Computed values

At the r2SCAN+D3 level, trigonal Ba3 Ni1 O9 Ta2 (P-3m1) shows an enthalpy of formation of -3.09 eV atom⁻¹.

In the lab, FeSi (P213) shows a C44 of 125.2 GPa (single crystal, 300 K). According to BEEF-vdW, epsilon-FeSi has an elastic tensor component C33 of 392 GPa, an elastic tensor component C44 of 156 GPa and an elastic tensor component C66 of 156 GPa.

According to HSE, corundum-type Mg4Ta2O9 (P-3c1) has a computed energy band gap of 6.02 eV.

According to optB86b-vdW, β-HfB2O5 has an enthalpy of formation of -2.98 eV atom⁻¹.

According to HSE, Nb4AlC3 MAX phase has an enthalpy of formation of -0.70 eV atom⁻¹.

According to optB86b-vdW, ThOS (P4/nmm) has an enthalpy of formation of -3.22 eV atom⁻¹.

At the revPBE+D3 level, monoclinic Ca1 O5 Te2 (P21/c) shows an enthalpy of formation of -1.60 eV atom⁻¹.

According to r2SCAN+D4, trirutile NiTa2O6 (remark: in its own antiferromagnetic order) has a total magnetic moment per atom of 0.00 Bohr magnetons per atom.

When CrB2 (P6/mmm) is measured, the bulk modulus is 228 GPa. At the BEEF-vdW level, AlB2-type CrB2 (P6/mmm) shows a bulk modulus B0 of 247 GPa.

According to LDA, β-Ti3Au (Pm-3n) has an enthalpy of formation of -0.43 eV atom⁻¹.

In the lab, CuCl2 (C2/m) shows a = 6.897, b = 3.296, c = 6.816 Å (monoclinic layered, 293 K, x-ray powder diffraction, on the paper's own axes). According to PBE0, tolbachite (CuCl2) (C2/m) has an a-axis lattice constant of 7.337 Å, a unit-cell parameter b of 3.302 Å, a unit-cell parameter c of 7.533 Å and an angle β between lattice vectors a and c of 119.11 deg.

Experimentally, ZrB2 (P6/mmm) has a formation enthalpy of -323 kJ/mol (298 K). According to revPBE, AlB2-type ZrB2 has an enthalpy of formation of -1.00 eV atom⁻¹.

When H1 Na1 (Fm-3m) is measured, a = 4.88 Å (rock salt, X-ray diffraction). According to r2SCAN+D3, cubic H1 Na1 (Fm-3m) has an a-axis lattice constant of 4.740 Å.

When Al6 Ca4 O16 W1 (I-43m) is measured, the volume is 14.85 Å³/atom (diffraction). At the revPBE+D3 level, cubic Al6 Ca4 O16 W1 (I-43m) (remark: D3 may have made this false) shows a volume per atom of 15.3 A^3/atom.

Experiment gives Fe7C3 (Pnma) a = 4.537, b = 6.892, c = 11.913 Å (diffraction, on the paper's own axes). According to r2SCAN+D3, o-Fe7C3 (Pnma) has an a-axis lattice constant of 4.484 Å, a unit-cell parameter b of 6.834 Å and a unit-cell parameter c of 11.773 Å.

As measured, Cs2CdGe3S8 (P212121) has a volume of 28.32 Å³/atom (293 K, diffraction). According to r2SCANh, Cs2CdGe3S8 (P212121) has a volume per atom of 29.9 A^3/atom.